r2SCAN meta-GGA gives 6H-SiC (P63mc) (P63mc starting geometry (form 2)) (remark: doubtful: it includes the strain energy of another functional's geometry) a formation enthalpy of -0.4 eV atom⁻¹. Experiment gives it a formation enthalpy of -65.2 kJ/mol, or -0.338 eV/atom (6H, 298 K). GGA-PBEsol gives Sc3In (Pm-3m) a density of states within about 0.2 eV of the Fermi energy of 1.774 states/eV per atom, a mean Fermi speed of 1.811 10⁵ m/s, a direction-averaged ω_p of 3.178 eV and a direction-averaged ρλ of 11.50 10⁻¹⁶ Ω m². GGA-PBEsol predicts that fluorite-type VH2 (biaxially strained by -1.5% in the (001) plane) has a ρ of 4.958 g/cm^3, an average nearest-neighbor distance of 1.793 Å, a smallest first-neighbour distance of hydrogen of 1.793 Å, a longest H bond length in the first coordination shell of 1.793 Å and an ε_⊥ (normal to the (001) plane) of 1.262 %. As measured, unstrained VH2 (Fm-3m) has a density of 4.51 g/cm³. r2SCAN meta-GGA gives RuO2 (P42/mnm) (at 6 GPa) a density of states within about 0.2 eV of the Fermi energy of 0.465 states/eV per atom, a direction-averaged ω_p of 3.506 eV, a free-carrier plasma energy in the ab plane of 3.575 eV, an unscreened plasma frequency along c of 3.362 eV, a direction-averaged ρλ of 13.79 10⁻¹⁶ Ω m² and a basal-plane resistivity scaling figure of merit (ρ_0λ) of 13.33 10⁻¹⁶ Ω m². Experiment gives RuO2 (P42/mnm) a plasma energy of 3.16 eV (in the basal plane, for light polarised along a, at 10 K and at room temperature, from optical reflectivity, on a single crystal). Experiment gives RuO2 (P42/mnm) at ambient pressure a plasma energy of 5.22 eV (Drude term of Drude-Lorentz fit, bulk).